First-principles data

Within hybrid DFT (HSE06), orthorhombic CuInS₂ (copper indium sulfide) in #65 is found to have a calculated electronic band gap of 1.07 eV. As measured, CuInS2 (chalcopyrite, I-42d) has a band gap of 1.43 eV.
monoclinic Al₄Ge₃O₁₂ in #12 was studied in hybrid DFT (HSE06), where its calculated electronic band gap equals 4.84 eV.
tetragonal CuGaSi₂As₄ in #82 was studied in hybrid DFT (HSE06), where its calculated electronic band gap equals 1.11 eV.
Within hybrid DFT (HSE06), rhombohedral magnesium hafnium tungsten oxide Mg₄HfW₂O₁₂ in #148 is found to have a calculated electronic band gap of 4.58 eV.
(NO)(PF6) in Cm was studied in HSE06+D3, where its calculated electronic band gap equals 4.67 eV.
Within DFT (r2SCAN), KNa4LiAlAs3 in P-1 is found to have a calculated electronic band gap of 1.31 eV.
monoclinic GaSbO₄ (gallium antimonate) in #14 was studied in DFT (r2SCAN), where its calculated electronic band gap equals 1.98 eV.
Within hybrid DFT (HSE06), α-tin selenide in #62 is found to have a calculated electronic band gap of 0.36 eV. In experiments on it, the band gap is 0.9 eV (orthorhombic).
beta-lutetium pyrosilicate was studied in hybrid DFT (HSE06), where its calculated electronic band gap equals 6.54 eV. In experiments on it, the optical gap is 7.15 eV (10 K, exciton peak in synchrotron VUV luminescence excitation).
Within DFT (r2SCAN), trigonal CaBeAlCN in #156 is found to have a calculated electronic band gap of 0.68 eV.
cubic ordered In₀.₂₅Al₀.₇₅As in #215 was studied in r2SCAN+rVV10, where its calculated electronic band gap equals 1.83 eV.
Within hybrid DFT (HSE06), cubic lead telluride PbTe₂ in #205 (remark: without spin-orbit coupling) is found to have a calculated electronic band gap of 0.75 eV.
Within hybrid DFT (HSE06), monoclinic zinc gold indium telluride Zn₂AuInTe₄ in #7 is found to have a calculated electronic band gap of 1.09 eV.
orthorhombic titanium nickel hydride TiNiH₃ in #63 was studied in DFT (r2SCAN), where its calculated electronic band gap equals 0.00 eV.
Within hybrid DFT (HSE06), tetragonal manganese aluminum silicide Mn₃Al₂Si₄ in #139 is found to have a calculated electronic band gap of 0.00 eV.
Within r2SCANh, rhombohedral Mg₄Si₃As₆Te in #146 is found to have a calculated electronic band gap of 2.47 eV.
tetragonal niobium molybdenum oxide Nb₈Mo₆O₇ in #123 was studied in HSEsol, where its calculated electronic band gap equals 0.00 eV.
trigonal LiAlGeSi₆As₂ in #156 was studied in hybrid DFT (HSE06), where its calculated electronic band gap equals 0.24 eV.
Within hybrid DFT (HSE06), rhombohedral Cu₃Al₁₃O₂₆H₁₀ in #166 is found to have a calculated electronic band gap of 3.90 eV.
Within r2SCAN+rVV10, trigonal KHg₂NbMo₂Te₃Se₃ in #157 is found to have a calculated electronic band gap of 0.74 eV.
Within hybrid DFT (HSE06), hexagonal LaSiAsO₆ in #188 is found to have a calculated electronic band gap of 6.18 eV.
Within r2SCAN0, hexagonal LaAsO₄ (lanthanum arsenate) in #180 is found to have a calculated electronic band gap of 7.57 eV.
Within hybrid DFT (HSE06), orthorhombic LiHoMgWN₄ in #33 (remark: 4f levels left out) is found to have a calculated electronic band gap of 3.92 eV.
Hf2Co3InSn in R3m was studied in hybrid DFT (HSE06), where its calculated electronic band gap equals 0.00 eV.